* Na₂CrO₃ (space group C2/m), double counting: following, kelvin: 600: PBEsol+DMFT at 600 K, paramagnetic PM-phase electronic gap within DMFT 0.0 eV, DMFT quasiparticle mass enhancement m*/mb 4.9, coefficient of the T-linear electronic heat capacity per formula unit in DMFT 73.0 mJ/(mol K²), largest long-lived local moment along one axis in paramagnetic DMFT 2.0 Bohr magnetons, maximum DMFT instantaneous local moment √⟨m_z²⟩ 2.35 Bohr magnetons
* ErCo₄B₄ (space group P4₂/nmc): PBE modulus of rigidity (G) 105.8 GPa, tensile modulus 276 GPa
* CsYW₂O₈ (space group P2/c): HSE06 cell volume per atom 17 Å³/atom
* K₂AuSb (space group Cmcm): HSE06 total magnetic moment per atom 0.0 μB/atom
* Mg₃Ni₂In₁₂ (space group I4/mmm): r2SCAN total magnetic moment per atom 0.0 μB/atom
* Sc2TiB5 (space group Cmcm): PBE cell volume per atom 10 Å³/atom
* Sr₂Pb(PO₄)₂ (space group R3m): r²SCAN+rVV10 cell volume per atom 13 Å³/atom
* Sr₂Mn₃O₈ (space group R-3m): r2SCAN cell volume per atom 13 Å³/atom
* KBa₂CrTe₅ (space group P2₁/m): r²SCAN+rVV10 total magnetic moment per atom 0.0 μB/atom
* FeBr3 (space group R-3c): r²SCAN+rVV10 calculated density 4.89 g/cm³, ΔE vs. competing phases 63 meV/atom, cohesive energy 2.96 eV atom⁻¹ [observed: FeBr3 (R-3): cohesive energy = 2.64 eV per atom (heats of formation); FeBr3 (phase not stated): density = 4.5 g/cm³ (298 K, hexagonal crystals)]
* ZrMoB₂ (space group Pmc2₁): r2SCAN formation energy from the elements -0.7 eV atom⁻¹
* LiFeMoO₄Cl (space group P2₁/m): a test of r²SCAN+U's magnetic order (no splitting calculated) mean AM spin splitting at the HSE06 level 0.000 eV
* CrAs₂O₇ (space group P-1), element: Li: r2SCAN V_avg for Li intercalation 4.33 V, gravimetric capacity when filled with Li 42 mAh/g
* TlAgSe (space group F-43m): r²SCAN+rVV10 calculated density 8.55 g/cm³, ΔE vs. competing phases 145 meV/atom, cohesive energy 2.90 eV atom⁻¹ [observed: TlAgSe (TiNiSi type, Pnma): density = 8.93 g/cm³ (X-ray diffraction)]
* spinel cadmium selenochromite (space group Fd-3m): r2SCAN cell volume per atom 23 Å³/atom [observed: volume = 22.07 Å³/atom (diffraction)]
* Co₃F₁₄ (space group P-3): r2SCAN total magnetic moment per atom 0.4 μB/atom